r²SCAN+U predicts that NiMnCrO4 (space group Imma) has an average volume per atom of 10 A^3/atom.

r2SCAN predicts that Al6Rh7 (space group R-3m, rhombohedral) has an average volume per atom of 13 A^3/atom.

r²SCAN+rVV10 gives Cs4HgF4 (space group I4/mmm) an average volume per atom of 28 A^3/atom.

PBE+D3 predicts that NH4SF3 (space group P-1) has an average volume per atom of 11 A^3/atom.

PBE predicts that Pd5Au2Tl (space group P4/mmm) has an average volume per atom of 17 A^3/atom.

PBE predicts that U3Fe2Si7 (space group Cmmm) has an average volume per atom of 16 A^3/atom. Measurements on it find a volume of 16.44 Å³/atom (diffraction).

r²SCAN+U gives La2MgO4 (space group I4/m) an average volume per atom of 17 A^3/atom.

r²SCAN+rVV10 predicts that SnHgAg2Se4 (space group I-4, tetragonal) has an average volume per atom of 28 A^3/atom. Experimentally, SnHgAg2Se4 (Pmn21) has a volume of 27.13 Å³/atom (diffraction).

r²SCAN+rVV10 gives FeBaSi2O6 (space group I4/mmm, tetragonal) an average volume per atom of 14 A^3/atom.

r2SCAN predicts that Al4NpCa (space group F-43m, cubic) has an average volume per atom of 21 A^3/atom.

r²SCAN+rVV10 predicts that Sr2Ge (space group Fm-3m, cubic) has an average volume per atom of 37 A^3/atom. Experimentally, Sr2Ge (Pnma) has a volume of 33.67 Å³/atom (diffraction).

PBE gives Ni2SmGe2 (space group P4/nmm, tetragonal) an average volume per atom of 17 A^3/atom.

r2SCAN gives PtCo8 (space group I4/mmm, tetragonal) an average volume per atom of 11 A^3/atom.

r2SCAN gives MnRb2S2 (space group Ibam, orthorhombic) an average volume per atom of 29 A^3/atom. In the lab, MnRb2S2 (Ibam) shows a volume of 29.44 Å³/atom (diffraction).

r²SCAN+rVV10 gives Ni2Mn2P2O (space group I4/mmm, tetragonal) an average volume per atom of 12 A^3/atom.

HSE06 predicts that ThCuTlTeSe2 (space group Cmcm, orthorhombic) has an average volume per atom of 31 A^3/atom.